Within rVV10, C7H5P [Pc] (-0.5% uniaxial strain along [010]) is found to have a strain-induced change in total energy of 0.009 meV per atom and a uniaxial stress (+ tensile, − compressive) of -0.049 GPa.

ZrCrP [Pnma] was studied in r2SCAN, where its bulk modulus B equals 147 GPa.

Within HSE06, Ba2Sr2Se3Te [Pmmm, no. 47] (biaxial ε∥ = +2%, (001) plane) is found to have a theoretical direct gap Eg,dir of 2.711 eV, a strain-induced change in total energy of 6.373 meV per atom and a mean in-plane stress σ∥ (positive = tensile) of 1.412 GPa.

LiGaS2 [Amm2] was studied in SOGGA, where its average volume per atom equals 19.4 Å3/atom. In the lab, LiGaS2 (Pna21) shows a volume of 19.90 Å³/atom (diffraction).